HSE06 run on MoWIr4In2 (P4/mmm) (remark: doubtful: it includes the strain energy of another functional's geometry) finished: ΔE_f = -0.30 eV atom⁻¹
GFN1-xTB (tight binding) run on 1T-NbSe2 (P-3m1) finished: volume = 17.3 Å³ per atom [experiment: NbSe2 (P-6m2): volume = 22.24 Å³/atom (diffraction)]
GW (G0W0 from r²SCAN) run on ordered Cd₀.₆Hg₀.₄Se (Imm2) finished: calculated band gap E_g = 0.54 eV
PBEsol run on CdGe₂Mn₃ (P6/mmm) (remark: without LO-TO splitting) finished: top zone-centre optical mode = 334 cm⁻¹
TM run on Sr5Ag (P4/mmm), -1% biaxial strain in the (100) plane finished: calculated band gap E_g = 0.00 eV
LDA run on vanadium(II) selenide (P6₃/mmc) (remark: not the ground state) finished: magnetization M = 1.19 μ_B/atom
PBEsol run on MnRh₅ (P3̄m1) finished: frequency of the lowest Γ-point optical mode (negative values denote imaginary frequencies) = 77.18 cm⁻¹
r2SCAN run on F₁₂FeGe₂Mn₃ (C2) finished: largest single-site spin moment (m_max) = 4.342 μ_B
r2SCAN run on ordered Hf₀.₇₅Zr₀.₂₅Sb₀.₅As₀.₅ (P3̄m1), P3̄m1 configuration, 5% heteroatomic pairs finished: ΔE_f = -0.98 eV atom⁻¹
PET-OMat-S (machine-learned potential) run on Al₂BiSb (R3̄m) finished: ΔE_f = 0.13 eV atom⁻¹
DD-RSH-CAM run on Cl₄H₂Sn₂ (P2₁/c), at 2 gigapascals finished: calculated band gap E_g = 5.33 eV
MACE-MPA-0 (machine-learned potential) run on FeMn₃Ni₁₂ (Im3̄m) finished: longitudinal sound velocity v_l (polycrystalline) = 6.247 km s⁻¹, speed of sound (shear waves, polycrystal) = 3.434 km s⁻¹, Debye temperature from elastic constants = 506.9 K